First-principles data

Task: estimate the DFT-r2SCAN result for LaTaO4 (Cmmm).
Answer: crystallographic density Dx 7.181 g/cm³, average nearest-neighbor distance 2.053 angstrom, lattice parameter a 7.256 angstrom, b-axis lattice constant 7.452 angstrom, length of lattice vector c 3.283 angstrom and average nearest-neighbor distance at the 6-coordinate La site 2.390 angstrom

Task: estimate the rev-vdW-DF2 result for PtWSe4 (P2/m, #10).
Answer: crystallographic density Dx 8.917 g/cm³, average nearest-neighbor distance 2.542 angstrom, lattice parameter a 5.555 angstrom, b-axis lattice constant 3.545 angstrom, length of lattice vector c 6.574 angstrom and lattice angle β of the conventional cell 91.86 degrees

Task: estimate the PBE+D3(BJ) result for Ti3ReS8 (P-6m2, #187).
Answer: crystallographic density Dx 4.526 g/cm³, average nearest-neighbor distance 2.413 angstrom, lattice parameter a 3.277 angstrom, length of lattice vector c 23.14 angstrom and average nearest-neighbor distance at the 6-coordinate Ti site 2.420 angstrom

Task: estimate the DFT-r2SCAN result for cadmium gallium sulfide (CdGa2S4) (Fd-3m, #227) (+1.2% axial strain in the [001] direction).
Answer: crystallographic density Dx 4.455 g/cm³, average nearest-neighbor distance 2.471 angstrom, minimum first-shell coordination distance d_min of S 2.465 angstrom, maximum distance from S to its first-shell neighbors 2.501 angstrom and average transverse strain -0.518 %
In experiments on unstrained CdGa2S4 (defect chalcopyrite, I-4), the density is 4.03 g/cm³.

Task: estimate the DFT-PBEsol result for CaCd2As2 (P-3m1, #164).
Answer: crystallographic density Dx 5.857 g/cm³, average nearest-neighbor distance 2.761 angstrom, lattice parameter a 4.378 angstrom, length of lattice vector c 7.085 angstrom and average nearest-neighbor distance at the 7-coordinate As site 2.855 angstrom
Measurements on it find a density of 5.74 g/cm³ (CaAl2Si2 type, X-ray density, X-ray diffraction) and a = 4.391, c = 7.184 Å.

Task: estimate the DFT-PBE result for Zr2CN (P4/mmm, #123).
Answer: crystallographic density Dx 6.874 g/cm³ and average nearest-neighbor distance 2.326 angstrom

Task: estimate the DFT-r2SCAN result for GaAlN2 (P3m1, #156).
Answer: crystallographic density Dx 4.749 g/cm³, average nearest-neighbor distance 1.909 angstrom, lattice parameter a 3.135 angstrom, length of lattice vector c 15.37 angstrom and average nearest-neighbor distance at the 4-coordinate N site 1.920 angstrom

Q: What does DFT-PBEsol give for MgCdHg3S5 (Imm2)?
A: The crystallographic density Dx is 6.061 g/cm³, the average nearest-neighbor distance is 2.509 angstrom, the lattice parameter a is 4.135 angstrom, the b-axis lattice constant is 4.135 angstrom, the length of lattice vector c is 28.80 angstrom and the average nearest-neighbor distance at the 4-coordinate S site is 2.520 angstrom.